First-principles data

Formula  Symmetry  System  experiment  Functional  Remark  Result
intermetallic Rh₅Ag  P4/mmm  at 4 GPa  -  MACE-MPA-0 (machine-learned potential)  -  lowest zone-centre optic mode frequency (negative when imaginary) 77.39 cm-1
CsCl-type CoHf  -  -  -  r2SCAN-L  -  D(E) averaged from about 0.4 eV below to about 0.4 eV above EF 0.528 states/eV per atom; spin polarization around the Fermi energy 55.01 %; largest local spin magnetic moment μ_spin 1.226 μ_B
MoV  Pm-3m  -  -  DFT (LDA)  -  D(E) averaged from about 0.2 eV below to about 0.2 eV above EF 0.619 states/eV per atom; ⟨vF⟩ 7.323 10⁵ m/s
In₂Al₂N₃As  Cmm2  -  -  SG4  -  volume 15.3 Å³/atom
intermetallic ZrRhAl₂  Cmcm  -  -  DFT-PBEsol  -  D(E) averaged from about 0.2 eV below to about 0.2 eV above EF 0.611 states/eV per atom; Hill shear modulus 59.80 GPa; Young's modulus E in the Hill approximation 157.5 GPa; Poisson's ratio from the Hill-averaged bulk and shear moduli 0.317; polycrystalline P-wave velocity 5.991 km/s; aggregate shear-wave velocity VS 3.103 km/s
CsClF₆  R3̄  -  -  r2SCAN+D3(BJ)-ATM  -  enthalpy of formation -1.32 eV atom⁻¹
TiCu3  Pmmn  -1.5% uniaxial strain along [100], other dimensions held  -  DFT-r2SCAN  -  D(E) averaged from about 0.2 eV below to about 0.2 eV above EF 0.608 states/eV per atom; E_strained − E_unstrained 2.622 meV/atom; uniaxial stress (tension positive) -4.625 GPa
ordered W₀.₅Mo₀.₅Al  Pm  on the lattice of WMoNi2  -  DFT-PBEsol  -  D(E) averaged from about 0.2 eV below to about 0.2 eV above EF 0.443 states/eV per atom; Drude plasma energy ħω_p averaged over directions 5.652 eV; ρ × λ (directional average) 9.660 10⁻¹⁶ Ω m²
intermetallic La₂AlCd  P4/mmm  -  -  DFT-HSE06  -  lowest zone-centre optic mode frequency (negative when imaginary) 77.82 cm-1
SrGe₂Te₃  P3̄m1  -  -  DFT-r2SCAN  -  lowest zone-centre optic mode frequency (negative when imaginary) -64.62 cm-1
ordered ZnSiP₁.₅Sb₀.₅  C2  -  -  DFT-r2SCAN  -  mean bond length between the Zn site and its 4 nearest neighbours 2.434 Å
lanthanum palladium phosphide (LaPdP)  P6̄m2  -  -  DFT-r2SCAN  -  volume 21.2 Å³/atom
CsBr3  P-1  -  -  DFT-HSE06  without LO-TO splitting  highest optical phonon frequency at Γ 169 cm-1
KCdPO₄  I4̄  -  -  r2SCAN0  -  calculated band gap 6.05 eV
Sc₃Sb₂Se  Immm  -3.6% uniaxial strain along [100]  -  DFT-r2SCAN  -  volume 23.4 Å³/atom
HfV2N  P4/nmm  on the lattice of TiV2N  -  DFT-PBEsol  -  lowest zone-centre optic mode frequency (negative when imaginary) 56.10 cm-1
intermetallic SrAu₂Cd  R3̄m  on the lattice of SrAu2In  -  DFT-HSE06  -  D(E) averaged from about 0.2 eV below to about 0.2 eV above EF 0.379 states/eV per atom; ⟨vF⟩ 9.580 10⁵ m/s
In₂AlP₂As  P3m1  -0.5% biaxial strain in the (0001) plane  -  DFT-r2SCAN  -  calculated minimum direct band gap 1.491 eV
B₃PAsSb  P3m1  -  -  DFT-PBEsol  -  mh* (harmonic average over directions) 0.267 m_e; Hill shear modulus 114.3 GPa; Young's modulus E in the Hill approximation 266.4 GPa; elastic tensor component C11 292.4 GPa; elastic tensor component C12 55.67 GPa
cesium sodium cadmium telluride (CsNaCdTe₂)  I4̄m2  -  -  DSH  -  calculated band gap 2.35 eV
intermetallic HfTiNbCu  P4mm  -  -  DFT-PBEsol  -  volume 16.6 Å³/atom
LuOF  Pnma  -  -  DFT-HSE06  -  calculated minimum direct band gap 7.127 eV
stannite-type Cu₂HgSiTe₄  -  -  -  PBE0+SOC  -  volume 28.1 Å³/atom
Ga2BAlN3As  Pm  -  -  DFT-HSE06  -  calculated band gap 1.05 eV
Cs₂SeF₂Br₃Cl  Fmm2  -  -  DFT-PBEsol  -  electron effective mass 0.65 m_e
intermetallic Ti₂TaAl₃  Pmmm  -  -  DFT-HSE06  -  enthalpy of formation -0.41 eV atom⁻¹
Co2NiGe2  R3m  -  -  DFT-PBEsol  -  D(E) averaged from about 0.2 eV below to about 0.2 eV above EF 0.500 states/eV per atom
intermetallic HfAuCuAl  F4̄3m  on the lattice of HfIrCuAl  -  DFT (LDA)  -  D(E) averaged from about 0.2 eV below to about 0.2 eV above EF 0.305 states/eV per atom; ⟨vF⟩ 7.234 10⁵ m/s
rubidium iodate  R3m  -  RbIO3 (Pm-3m): volume 18.47 Å³/atom (diffraction)  r2SCAN+D4  -  volume 18.4 Å³/atom
MoAs2  C2/m  +2.25% shear strain between [001] and [010]  -  DFT-r2SCAN  -  ⟨dNN⟩ 2.540 Å; shortest Mo–neighbor distance in the first coordination shell 2.566 Å; longest Mo–X distance (X = first-shell neighbor) 3.326 Å
Cs5K3S2Se2  Cm  -1.2% uniaxial strain along [100]  -  DFT-HSE06  -  calculated minimum direct band gap 2.879 eV
Au₆Sb₃TeSe₂  Cm  -  -  DFT-r2SCAN  -  B0 64 GPa